Measurements on SmPd2Ga2 (I4/mmm) find a volume of 18.52 Å³/atom (298 K, diffraction). According to r2SCAN, tetragonal SmPd2Ga2 in #139 has an atomic volume of 18.6 Å^3/atom.